Calculated properties

| compound | space group | case | functional | remark | result | experiment |
|---|---|---|---|---|---|---|
| CoInNiZr2 | Cmmm, no. 65 | -1.5% (001) biaxial strain | GGA-PBEsol | - | lattice parameter along the a axis 9.918 Å; cell parameter along the b axis 10.01 Å; lattice parameter c 3.297 Å; density ρ 8.420 g cm⁻³; average distance from each atom to its closest neighbor 2.600 Å; shortest center-to-vertex distance in the Zr coordination polyhedron 2.576 Å | - |
| AsCd3P | P-6m2, no. 187 | - | GGA-PBEsol | - | lattice parameter along the a axis 4.306 Å; lattice parameter c 7.821 Å; density ρ 5.860 g cm⁻³; average distance from each atom to its closest neighbor 2.579 Å | - |
| orthorhombic Ba2Cu3LaO7 | - | -1% (001) biaxial strain | r²SCAN | - | lattice parameter along the a axis 3.842 Å; cell parameter along the b axis 3.887 Å; lattice parameter c 11.86 Å; density ρ 6.717 g cm⁻³; average distance from each atom to its closest neighbor 2.091 Å; shortest center-to-vertex distance in the La coordination polyhedron 2.493 Å | Ba2Cu3LaO7 (Pmmm): a = 3.897, b = 3.934, c = 11.791 Å (X-ray powder diffraction, on the paper's own axes) |
| tetragonal SeTl | - | - | r²SCAN | - | lattice parameter along the a axis 8.146 Å; lattice parameter c 7.084 Å; density ρ 8.006 g cm⁻³; average distance from each atom to its closest neighbor 2.897 Å | a = 8.02, c = 7 Å (SeTl type, normal conditions), density 8.2 g/cm³ (tetragonal) |
| In2Mg5 | C2/m, no. 12 | +1% (100) biaxial strain | GGA-PBEsol | - | lattice parameter along the a axis 15.68 Å; cell parameter along the b axis 6.213 Å; lattice parameter c 7.419 Å; density ρ 3.638 g cm⁻³; average distance from each atom to its closest neighbor 2.960 Å; shortest center-to-vertex distance in the Mg coordination polyhedron 2.939 Å | - |
| AlGa2N3 | I-4m2, no. 119 | - | GGA-PBEsol | - | lattice parameter along the a axis 3.155 Å; lattice parameter c 13.34 Å; density ρ 5.215 g cm⁻³; average distance from each atom to its closest neighbor 1.921 Å | - |
| CrLiO3Rb | Cmcm, no. 63 | - | PBE+U | - | lattice parameter along the a axis 5.625 Å; cell parameter along the b axis 10.32 Å; lattice parameter c 5.498 Å | - |
| BaCu2Se4Sn | Ama2, no. 40 | - | GGA-PBE | - | lattice parameter along the a axis 11.22 Å; cell parameter along the b axis 11.43 Å; lattice parameter c 6.849 Å; density ρ 5.287 g cm⁻³; average distance from each atom to its closest neighbor 2.592 Å; shortest center-to-vertex distance in the Se coordination polyhedron 2.449 Å | a = 11.101 Å (single crystal, 296 K, single-crystal X-ray diffraction, on the paper's own axes), density 5.555 g/cm³ (orthorhombic, calculated from X-ray cell) |
| BaCaO6Ti2 | P4/mmm, no. 123 | - | r²SCAN | - | lattice parameter along the a axis 3.931 Å; lattice parameter c 7.848 Å; density ρ 5.055 g cm⁻³; average distance from each atom to its closest neighbor 2.107 Å; shortest center-to-vertex distance in the O coordination polyhedron 1.898 Å; d_max from O to its first coordination shell 2.025 Å | - |
| cubic SrHfO3 | Pm-3m | - | GGA-PBEsol | - | lattice parameter along the a axis 4.096 Å; density ρ 7.591 g cm⁻³; average distance from each atom to its closest neighbor 2.218 Å; shortest Hf nearest-neighbor distance 2.048 Å | a = 4.08 Å (E2_1 (perovskite type), listed as cubic, diffraction); SrHfO3 (orthorhombic perovskite, Pnma): density 7.6 g/cm³ |
| ordered Sn1.5Ge1.5N4 | Pm, no. 6 | - | GGA-PBEsol | - | lattice parameter along the a axis 8.282 Å; cell parameter along the b axis 3.246 Å; lattice parameter c 8.461 Å; density ρ 5.710 g cm⁻³; average distance from each atom to its closest neighbor 1.902 Å; cell angle beta (conventional cell) 118.7 ° | - |
| SnCdSSe | Pm | +1.5% biaxial strain in the (001) plane | rev-vdW-DF2 | - | lattice parameter along the a axis 4.200 Å; cell parameter along the b axis 4.175 Å; lattice parameter c 11.29 Å; density ρ 5.739 g cm⁻³; average distance from each atom to its closest neighbor 2.705 Å; shortest center-to-vertex distance in the S coordination polyhedron 2.662 Å | - |
| Ga6AlN3As4 | R3m | +2% biaxial strain in the (0001) plane | GGA-PBEsol | - | lattice parameter along the a axis 3.731 Å; lattice parameter c 62.96 Å; density ρ 5.166 g cm⁻³; average distance from each atom to its closest neighbor 2.168 Å; shortest center-to-vertex distance in the N coordination polyhedron 1.923 Å; d_max from N to its first coordination shell 2.218 Å | - |
| Sr2Zn3O5 | Immm | at 4 GPa | GGA-PBE | - | lattice parameter along the a axis 3.346 Å; cell parameter along the b axis 4.219 Å; lattice parameter c 18.43 Å; density ρ 5.763 g cm⁻³; average distance from each atom to its closest neighbor 2.123 Å | - |
| AsOsP | Pmn21, no. 31 | - | GGA-PBE | - | lattice parameter along the a axis 2.997 Å; cell parameter along the b axis 5.313 Å; lattice parameter c 6.093 Å; density ρ 10.14 g cm⁻³; average distance from each atom to its closest neighbor 2.363 Å; shortest center-to-vertex distance in the Os coordination polyhedron 2.347 Å | - |
| Mo6TaTi | P4/mmm, no. 123 | under 1.5 GPa pressure | GGA-PBE | - | lattice parameter along the a axis 4.484 Å; lattice parameter c 6.343 Å; density ρ 10.48 g cm⁻³; average distance from each atom to its closest neighbor 2.743 Å; shortest center-to-vertex distance in the Ta coordination polyhedron 2.753 Å; d_max from Ta to its first coordination shell 2.753 Å | - |
| W2Mo2SeTe7 | Pm | +1% biaxial strain in the (001) plane | PBE+D3(BJ) | - | lattice parameter along the a axis 6.346 Å; cell parameter along the b axis 3.486 Å; lattice parameter c 13.19 Å; density ρ 8.761 g cm⁻³; average distance from each atom to its closest neighbor 2.696 Å; shortest center-to-vertex distance in the W coordination polyhedron 2.527 Å | - |
| CdGa4O8Zn | F-43m, no. 216 | - | GGA-PBEsol | - | lattice parameter along the a axis 8.494 Å; density ρ 6.338 g cm⁻³; average distance from each atom to its closest neighbor 2.002 Å; shortest center-to-vertex distance in the Ga coordination polyhedron 1.984 Å; d_max from Ga to its first coordination shell 2.029 Å | - |
| LaPb2Ru3 | P6/mmm, no. 191 | under 6 GPa pressure | GGA-PBEsol | - | lattice parameter along the a axis 5.708 Å; lattice parameter c 4.194 Å; density ρ 12.02 g cm⁻³; average distance from each atom to its closest neighbor 2.772 Å; shortest center-to-vertex distance in the Ru coordination polyhedron 2.667 Å; d_max from Ru to its first coordination shell 2.854 Å | - |
| ordered Hf0.25Zr0.75O2 | Amm2, no. 38 | -0.5% (001) biaxial strain | GGA-PBE | - | lattice parameter along the a axis 3.597 Å; cell parameter along the b axis 7.190 Å; lattice parameter c 10.56 Å; density ρ 7.056 g cm⁻³; average distance from each atom to its closest neighbor 2.069 Å; shortest center-to-vertex distance in the Hf coordination polyhedron 2.059 Å | - |
| Mn2PdZn | P4/mmm, no. 123 | -1.2% (001) biaxial strain | GGA-PBE | not the ground state | lattice parameter along the a axis 3.084 Å; lattice parameter c 6.145 Å; density ρ 8.003 g cm⁻³; average distance from each atom to its closest neighbor 2.659 Å; shortest center-to-vertex distance in the Pd coordination polyhedron 2.685 Å; d_max from Pd to its first coordination shell 3.084 Å | - |
| wurtzite BN | - | [0001] axis strained uniaxially by -1.5% | LDA | - | lattice parameter along the a axis 2.526 Å; lattice parameter c 4.113 Å; density ρ 3.628 g cm⁻³; average distance from each atom to its closest neighbor 1.541 Å; shortest center-to-vertex distance in the B coordination polyhedron 1.541 Å; d_max from B to its first coordination shell 1.546 Å | unstrained BN (wurtzite, P63mc): a = 2.55, c = 4.213 Å (after annealing), density 3.48 g/cm³ (300 K) |
| BaMnO3 | P63mc, no. 186 | ferromagnetic configuration | GGA-PBEsol | - | lattice parameter along the a axis 5.641 Å; lattice parameter c 4.862 Å; density ρ 5.956 g cm⁻³; average distance from each atom to its closest neighbor 2.083 Å | BaMnO3 (P63mc): a = 5.7, c = 4.816 Å (powder X-ray diffraction); BaMnO3 (α, BaNiO3 type, P63mc): density 6.06 g/cm³ (pycnometry) |
| AsSb6SiZr10 | P-31m, no. 162 | [0001] axis strained uniaxially by +1% | LDA | - | lattice parameter along the a axis 8.496 Å; lattice parameter c 5.833 Å; density ρ 7.952 g cm⁻³; average distance from each atom to its closest neighbor 2.800 Å; shortest center-to-vertex distance in the Zr coordination polyhedron 2.655 Å; d_max from Zr to its first coordination shell 3.141 Å | - |